Sr2GaNbO6 [Fm-3m]
functional: PBE0
calculated electronic band gap: 5.72 eV
observed: Sr2GaNbO6 (I4/m): band gap 3.8 eV (powder, diffuse reflectance)

AlS [Pnnm]
functional: r²SCAN
atomic volume: 23.8 Å³ per atom

MgZnS2 [P-4m2]
functional: HSE
calculated Eg^dir: 3.76 eV
mass per unit volume: 2.99 g cm⁻³
energy above the convex hull of competing phases: 18 meV per atom

NaSbSe2 [C2/c]
functional: r²SCAN+rVV10
magnetic moment: 0.00 μB per atom